DFT results

At the r2SCAN+rVV10 level, Cs2Cu2TiTe4 (space group C222) (temperature: 300) shows a four-phonon contribution to the total scattering rate of heat-carrying phonons at 300 K (BTE, r2SCAN) of 13 % and a mean free path above which phonons carry half of the heat at 300 K (Boltzmann transport, r²SCAN) of 20.7 nm. At the r2SCAN+rVV10, averaged at 300 K level, TlOCl (space group R-3m, No. 166) shows an avg. m_h* of 4.51 m0. According to r2SCAN, ZrRhSb (space group P63mc) has a mass density of 8.78 g cm⁻³, a cohesive energy of 5.49 eV/atom and a DOS at the Fermi level of 0.097 per eV per atom. According to r2SCAN, Ba2Na2OTe2 (space group I4/mmm, No. 139) has a calculated E_P at the smallest direct gap of 0.00 eV. According to r2SCAN, Pt2LuTe6 (space group P-3m1, No. 164) has a net magnetization of 0.0 Bohr magnetons per atom. Measurements on PbK2O3 (P63/mcm) find a volume of 15.87 Å³/atom (diffraction). According to r2SCAN, PbK2O3 (space group Cmc2_1, No. 36) has a mean atomic volume of 19 Å³ per atom. At the r2SCAN+rVV10 level, ZnC5 (space group P-3m1, No. 164) shows a mean atomic volume of 10 Å³ per atom. At the DD-r2SCANH with spin-orbit coupling level, W2BiRbO8 (space group C2/c, No. 15) shows a calculated band gap E_g of 4.2 eV.